GGA-PBEsol predicts that Ba2V3O9 [P21] has a net magnetic moment of 0.07 μB/atom.
WC gives TiAgCu [I4mm] a net magnetic moment of 0.13 μB/atom.
HSE predicts that TaV2MoO6 [R3] (P = 5 GPa) (remark: doubtful) has a net magnetic moment of 0.30 μB/atom.
LMBJ gives Rb2MnI4 [I4/mmm] a net magnetic moment of 0.00 μB/atom.
LAK predicts that corundum-type manganese(III) oxide [R-3c] has a net magnetic moment of 1.60 μB/atom.
r2SCAN+SOC gives W3Mn [Cmmm] a net magnetic moment of 0.59 μB/atom.
HSE gives hexagonal MnPtGa a net magnetic moment of 1.39 μB/atom. When it is measured, the saturation moment per atom is 1.1 μB (single crystal, 2 K, SQUID-VSM magnetometry).
r²SCAN gives Tm2In [P63/mmc] (P = 4 GPa) a net magnetic moment of 1.01 μB/atom.
HSE gives FeTiF6 [P-1] (keeping the MnTiF6 lattice) a net magnetic moment of 0.00 μB/atom.
r2SCAN+rVV10 predicts that LaNi2 [Fd-3m] (keeping the LaRh2 lattice) has a net magnetic moment of 0.00 μB/atom.
LDA gives CsNaMoCl6 [P312] a net magnetic moment of 0.22 μB/atom.
rVV10 gives VO2 (vanadium dioxide) [P63/mmc] a net magnetic moment of 0.23 μB/atom.
GGA-PBEsol gives Hf2ZrCo3Ni3Ga3 [Imm2] a net magnetic moment of 0.05 μB/atom.
LDA gives Sm2ZnAl [P4/mmm] a net magnetic moment of 2.98 μB/atom.
HISS predicts that B2 CoFe [Pm-3m] (+2.4% biaxial strain in the (110) plane, other dimensions held) has a net magnetic moment of 2.50 μB/atom. Experimentally, unstrained CoFe (CuZn type, Pm-3m) has a saturation moment per atom of 2.35 μB (0 K, ordered state).
r²SCAN predicts that Y2RuCo3 [R-3m] has a net magnetic moment of 0.74 μB/atom.